Computed values

band alignment in G0W0 (on r²SCAN's bands) gives CaBiO3(010) surface in P21/c, No. 14 (remark: about 0.8 eV less on a face of like energy; the crystal distorts in a learned potential) an ionisation energy by G0W0 of 5.64 eV, an electron affinity by G0W0 of 3.84 eV and a margin for making oxygen at pH 7 by G0W0 of 0.38 eV.

band alignment in G0W0 (on r²SCAN's bands) predicts that a (100) slab of BiO(NO3) in Aem2, No. 39 has an ionisation energy by G0W0 of 9.67 eV and an electron affinity by G0W0 at the most stable face of 4.53 eV.

band alignment in G0W0 (on r²SCAN's bands) predicts that TlPt2S3(0001) surface in P-3m1, No. 164 has an ionisation energy by G0W0 of 5.37 eV, an electron affinity by G0W0 of 4.03 eV, a margin for making hydrogen at pH 7 by G0W0 of -0.01 eV, a margin for making oxygen at pH 7 by G0W0 of 0.11 eV and a limiting margin for splitting neutral water by G0W0 at the most stable face of -0.01 eV.

G0W0@r²SCAN, with the vacuum from r²SCAN gives Hf3GeO8(001) surface in I-42m, No. 121 (against: GaAs) an ionisation energy by G0W0 of 9.26 eV and an electron affinity by G0W0 of 2.34 eV.

band alignment in G0W0 (on r²SCAN's bands) gives the (10-11) surface of SrZn2P2 in P-3m1 an ionisation energy by G0W0 of 4.28 eV and an electron affinity by G0W0 of 2.63 eV. In experiments on SrZn2P2 (P-3m1), the ionisation energy is 5 eV (powder, photoelectron yield spectroscopy).

band alignment in G0W0 (on r²SCAN's bands) gives AgTaWO6(11-20) surface in R3, No. 146 (remark: a learned potential puts a cut that couldn't be used 0.31 J/m² lower) an ionisation energy by G0W0 of 8.75 eV and an electron affinity by G0W0 at the most stable face of 5.45 eV.

band alignment in G0W0 (on r²SCAN's bands) gives the (001) surface of KGaSb4 in Pnma (remark: from the mean of two faces 1.3 eV apart) an ionisation energy by G0W0 of 4.46 eV, an electron affinity by G0W0 of 3.55 eV, a margin for making hydrogen at pH 7 by G0W0 of 0.47 eV, a margin for making oxygen at pH 7 by G0W0 of -0.79 eV and a limiting margin for splitting neutral water by G0W0 at the most stable face of -0.79 eV.

band alignment in G0W0 (on r²SCAN's bands) predicts that NaSbF6(100) surface in Fm-3m, No. 225 has an ionisation energy by G0W0 of 13.66 eV and an electron affinity by G0W0 at the most stable face of 2.57 eV.

band alignment in G0W0 (on r²SCAN's bands) gives wurtsalt ZnZrN2(11-20) surface (remark: a learned potential puts a cut that couldn't be used 0.16 J/m² lower) an ionisation energy by G0W0 of 4.94 eV and an electron affinity by G0W0 of 1.78 eV.

band alignment in G0W0 (on r²SCAN's bands) gives CaC2(110) surface in I4/mmm, No. 139 an ionisation energy by G0W0 of 6.39 eV and an electron affinity by G0W0 at the most stable face of 2.88 eV.

band alignment in G0W0 (on r²SCAN's bands) predicts that the (010) surface of CrVO4-type InPO4 in Cmcm has an ionisation energy by G0W0 of 10.81 eV and an electron affinity by G0W0 of 5.09 eV.

band alignment in G0W0 (on r²SCAN's bands) gives the (010) surface of VAsO4 in Pbcn (remark: a learned potential puts a cut that couldn't be used 0.06 J/m² lower; the crystal distorts in a learned potential) an ionisation energy by G0W0 of 9.57 eV and an electron affinity by G0W0 at the most stable face of 5.12 eV.

band alignment in G0W0 (on r²SCAN's bands) predicts that Ba5Bi5O13(103) surface in C2, No. 5 has an ionisation energy by G0W0 of 4.32 eV and an electron affinity by G0W0 at the most stable face of 3.37 eV.

band alignment in G0W0 (on r²SCAN's bands) gives the (11-20) surface of CdAl4Sb4S in R3m an ionisation energy by G0W0 of 5.75 eV and an electron affinity by G0W0 at the most stable face of 4.19 eV.

band alignment in G0W0 (on r²SCAN's bands) predicts that SbTeS2(011) surface in P1, No. 1 (remark: a learned potential puts a cut that couldn't be used 0.09 J/m² lower) has an ionisation energy by G0W0 of 5.56 eV and an electron affinity by G0W0 at the most stable face of 4.34 eV.

band alignment in G0W0 (on r²SCAN's bands) gives ordered ZnSe0.25S0.75(110) surface in P-43m, No. 215 an ionisation energy by G0W0 of 7.19 eV, an electron affinity by G0W0 of 3.80 eV, a margin for making hydrogen at pH 7 by G0W0 of 0.23 eV, a margin for making oxygen at pH 7 by G0W0 of 1.94 eV and a limiting margin for splitting neutral water by G0W0 at the most stable face of 0.23 eV.

band alignment in G0W0 (on r²SCAN's bands) gives β-SnSe(010) surface (remark: the crystal distorts in a learned potential) an ionisation energy by G0W0 of 4.90 eV and an electron affinity by G0W0 at the most stable face of 4.21 eV. Measurements on SnSe (orthorhombic (GeS-type, Pnma)) find an ionisation energy of 4.92 eV ((100) face, XPS secondary cut-off) and an electron affinity of 4.03 eV ((100) face, photoemission plus optical absorption).

band alignment in G0W0 (on r²SCAN's bands) gives the (110) surface of Be2SnSiP4 in I-4 an ionisation energy by G0W0 of 6.23 eV and an electron affinity by G0W0 at the most stable face of 4.36 eV.

band alignment in G0W0 (on r²SCAN's bands) gives HoCrO4Br(001) surface in C2/m, No. 12 (remark: 4f levels left out) an ionisation energy by G0W0 of 7.88 eV.

band alignment in G0W0 (on r²SCAN's bands) gives the (0001) surface of Lu2Se2S in R-3m an ionisation energy by G0W0 of 7.66 eV and an electron affinity by G0W0 at the most stable face of 4.94 eV.

band alignment in G0W0 (on r²SCAN's bands) predicts that SrSb2O4(100) surface in C2/m, No. 12 has an ionisation energy by G0W0 of 6.56 eV and an electron affinity by G0W0 of 1.79 eV.

band alignment in G0W0 (on r²SCAN's bands) predicts that monoclinic Sr2SiO4(001) surface (atoms: as cut) has an ionisation energy by G0W0 of 5.79 eV and an electron affinity by G0W0 of -1.81 eV.

band alignment in G0W0 (on r²SCAN's bands) predicts that ordered Cd0.2Zn0.8S(132) surface in I-4, No. 82 has an ionisation energy by G0W0 of 7.32 eV.

band alignment in G0W0 (on r²SCAN's bands) gives the (0001) surface of In2HfBr6 in R-3 an ionisation energy by G0W0 of 7.77 eV and an electron affinity by G0W0 at the most stable face of 3.36 eV.